With rSCAN, we obtain for neutral V_Ta in TiTaAl6 [Cmmm] (32-atom cell, from the pure elements) (remark: doubtful: it includes the strain energy of another functional's geometry) a formation energy E_f of 2.29 eV.

Calculations on a free-standing 2D crystal of HfPtS2Se2 [Pm] (1 layer) with LDA+SOC (remark: doubtful) yield a conduction band minimum below the vacuum level of 5.08 eV.

With r2SCAN, we obtain for a thin film exposing the (010) face of lanthanum nickel carbide (about 9 Å thick (on the ordered crystal's own axes)) a theoretical VBM–CBM gap of 0.00 eV.

Calculations on neutral V_Ti in tetragonal PTO (30-atom cell) with PBEsol yield a theoretical maximum bandgap in the neighbourhood of the Fermi energy of 1.455 eV and a theoretical HOMO-LUMO gap of 0.000 eV.

With r2SCAN+D3(BJ)-ATM, we obtain for magnesium metasilicate [Ibam] a ΔE_f of -3.02 eV per atom. When MgSiO3 (enstatite, Pbca) is measured, the formation enthalpy is -1548.9 kJ/mol (298 K).

Calculations on a (110)-oriented tantalum dioxide surface [I4_1/amd] (7.1 Å film) with PBEsol (remark: doubtful) yield a work function Φ of 3.74 eV.

Calculations on a (100)-oriented PbSnSe2 surface [P4/nmm] (6.5 Å film) with PBE yield a VBM depth below vacuum of 4.49 eV.

With HSE06, we obtain for Al4SbAs3 [P-43m] a theoretical VBM–CBM gap of 1.40 eV.

With LDA, we obtain for a free-standing 2D crystal of TiSnSSe3 [Pm] (3 layers) an electronic density of states near the Fermi level (within about 0.2 eV) of 0.232 states/eV per atom.

Calculations on a free-standing 2D crystal of tungsten telluride with LDA yield a conduction band minimum below the vacuum level of 3.94 eV.

With PBE, we obtain for a thin film exposing the (11-20) face of bismuth (about 12 Å thick) a work function Φ of 4.24 eV.

Calculations on Pb3CdSn2Te6 [Cmmm] with PBEsol yield a ΔE_f of -0.32 eV per atom.

With PBE, we obtain for neutral Zr_Hf (next to 2 S and 4 Se) in a sheet of Hf2ZrS3Se3 (27-atom cell) a thickness between the outermost atoms of 3.265 Å, a mean outward relaxation of the nearest neighbours around the defect of 0.013 Å and a maximum displacement of a host atom from its unrelaxed position of 0.016 Å.

With PBE, we obtain for S_Se (next to 3 Sb) in a sheet of Bi2Sb4Se6Te3 (1 in 12) (remark: doubtful) a conduction band minimum below the vacuum level of 4.84 eV.

Calculations on a (11-20)-oriented Be3HgS2Se2 surface [R3m] (7.3 Å film) with PBE yield a theoretical VBM–CBM gap of 1.95 eV.

With PBE+D3, we obtain for a (110)-oriented Rb2Se3 surface [Cmc2_1] (6.2 Å film) a VBM depth below vacuum of 3.63 eV.

With PBE, we obtain for a (10-10)-oriented hcp cobalt surface [P6_3/mmc] (13.0 Å film) an average nearest-neighbor distance of 2.450 Å, a slab thickness d between the centres of the outermost atoms of 11.34 Å and a minimum distance between any two atoms of 2.421 Å.

Calculations on neutral V_Bi in a sheet of BiSbSe3 (35-atom cell) with WC yield a theoretical maximum bandgap in the neighbourhood of the Fermi energy of 0.780 eV and a theoretical HOMO-LUMO gap of 0.000 eV.

Calculations on a (001)-oriented MnP-type nickel germanide surface (8.6 Å film) with BLYP yield a work function Φ of 4.05 eV.

Calculations on a (11-20)-oriented TiCrC2 surface [R-3m] (5.9 Å film) with PBE (remark: doubtful) yield an electronic density of states near the Fermi level (within about 0.2 eV) of 0.577 states/eV per atom.

With PBEsol, we obtain for a neutral As vacancy in In2NAs [P-4m2] (32-atom cell, from the pure elements) a formation energy E_f of 0.00 eV.

With PBEsol, we obtain for Sb substituting for Si (next to 1 Pd, 5 Pt and 2 Si) in Pt3PdGeSi3 [Pm] (1 in 12) an a-axis length of 5.695 Å, a lattice parameter b of 3.617 Å, a cell length c of 6.009 Å, an average nearest-neighbor distance at the 8-coordinate dopant site of 2.774 Å and a relative variation of the volume per atom of 2.297 %.

Calculations on Sc3In2GaN6 [C2/m] with PBE0 yield a theoretical VBM–CBM gap of 3.75 eV.

With HSE06@PBE, we obtain for α-tin monoselenide a theoretical min. direct gap of 1.148 eV. When it is measured, the smallest direct gap is 1.06 eV (orthorhombic layered, single crystal, 300 K, spectroscopic ellipsometry).

With rev-vdW-DF2, we obtain for a sheet of AlIn3Se4 a conduction band minimum below the vacuum level of 3.91 eV.

With r2SCAN, we obtain for the (110) surface of Si [Ia-3] (7.0 Å film, hydrogen-capped) a slab thickness between the outermost non-H nuclei of 6.786 Å and a minimum pair distance r_min (H atoms omitted) of 2.301 Å.

With r2SCAN, we obtain for O substituting for N (next to 6 W) in W3MoN4 [P-6m2] (1 in 12) a substitution energy E_sub of -0.35 eV.

With HSE06@PBE, we obtain for a sheet of WMoSe4 [Pmma] (1 layer) a VBM depth below vacuum of 5.32 eV.

With PBEsol, we obtain for CuAu-ordered InGaSb2 an a-axis length of 4.459 Å, a cell length c of 6.349 Å, a density of 5.631 g/cm³, an average nearest-neighbor distance of 2.707 Å and an average distance between Sb and its 4 nearest neighbours of 2.738 Å.

With PBE, we obtain for a thin film exposing the (001) face of ZrNi (about 8 Å thick) an electronic density of states near the Fermi level (within about 0.2 eV) of 0.952 states/eV per atom.

With PBE, we obtain for a (11-20)-oriented Cd2HgS2Se surface [P3m1] (8.5 Å film) a γ_surf of 0.25 J m⁻².

With PET-OMat-S (machine-learned potential), we obtain for WSiC2 [P6_3mc] a ΔE_f of 0.30 eV per atom.